Simulation summary

IrCu6 in P-1 by DFT-PBEsol => average volume per atom 11.8 A^3/atom
ordered YSc₃Al₀.₅Ga₀.₅N₅ in C2 by DFT-PBEsol => average volume per atom 11.5 A^3/atom
Fe₅Ni in P1̄ by SevenNet-0 (machine-learned potential) => average volume per atom 11.7 A^3/atom
GaAl₃N₃Sb in P3m1 by r²SCAN+rVV10 => average volume per atom 14.4 A^3/atom
ordered CsKTe₀.₂₅Se₀.₇₅ in I4mm by DFT-PBEsol => average volume per atom 40.1 A^3/atom
Ag₂CrO₂ in P3̄m1 by DFT-r2SCAN => average volume per atom 13.0 A^3/atom
Mn₄CoNi₃ in Fmm2 by DFT-PBEsol (remark: not the ground state; doubtful) => average volume per atom 10.2 A^3/atom
LiCu₃AgZn₄ in Imm2 by SevenNet-0 (machine-learned potential) => average volume per atom 13.9 A^3/atom
Y3Fe4Ga4 in I-43m by DFT-PBEsol => average volume per atom 17.3 A^3/atom
SrCa5SeTe5 in Cm by DFT-HSE06 => average volume per atom 32.2 A^3/atom
InSiTe3 in P-31m by vdW-DF3-opt1 => average volume per atom 30.7 A^3/atom
NbMoWSSe₅ in Cm by rev-vdW-DF2 => average volume per atom 20.4 A^3/atom
Hf₂W₂C₃ in P1̄ by DFT-PBEsol => average volume per atom 12.4 A^3/atom
ordered Cu₂CdSn₀.₅Si₀.₅SSe₃ in Cm by PET-OMAD-S+D3(BJ) (machine-learned potential) => average volume per atom 21.3 A^3/atom
YAl₃N₄ in Pm3̄m by DFT-PBEsol => average volume per atom 10.3 A^3/atom
Cd4ZnSeTe4 in R3m by Stillinger-Weber (force field) => average volume per atom 31.5 A^3/atom
Ta₃W₂Mo₂ in P1̄ by r²SCAN+rVV10 => average volume per atom 16.5 A^3/atom
Ag₆InAu in Pmm2 by DFT-r2SCAN => average volume per atom 17.8 A^3/atom
Ti₂Cu₃ in I4/mmm by DFT-r2SCAN => average volume per atom 13.6 A^3/atom [lab value: volume = 13.77 Å³/atom (diffraction)]
Hf2Zr2SiC2 in Cmcm by DFT-r2SCAN => average volume per atom 15.8 A^3/atom
Mg₄AgGa₅ in P4/mmm by DFT-r2SCAN => average volume per atom 18.0 A^3/atom
ZnHfN₂ in Fdd2 by DFT-HSE06 => average volume per atom 13.5 A^3/atom
BaSnO2 in Pmmn by DFT-PBEsol => average volume per atom 23.4 A^3/atom
Sc₂Cu₃ in I4/mmm by SG4 => average volume per atom 15.5 A^3/atom
Hg₂ZnO₃ in Cmc2₁ by DFT-r2SCAN => average volume per atom 15.4 A^3/atom
Sc3Se in Cmcm by r²SCAN+D3(BJ)-ATM+SOC => average volume per atom 21.0 A^3/atom
YUBi2 in P4/mmm by DFT-r2SCAN => average volume per atom 33.0 A^3/atom
Pd4Ge4Se3S in P1 by PET-OMat-S (machine-learned potential) => average volume per atom 18.8 A^3/atom
ordered WMn₂Ge₀.₅Si₀.₅ in P4/mmm by DFT-PBEsol => average volume per atom 12.1 A^3/atom
Ir₂Co₃PtAl₂ in Pmmm by DFT-PBEsol => average volume per atom 12.7 A^3/atom
Sc₃AsSe in P2₁/m by DFT-r2SCAN => average volume per atom 21.8 A^3/atom
SrMgCdSbBi in Cm by PET-OMat-S (machine-learned potential) => average volume per atom 32.0 A^3/atom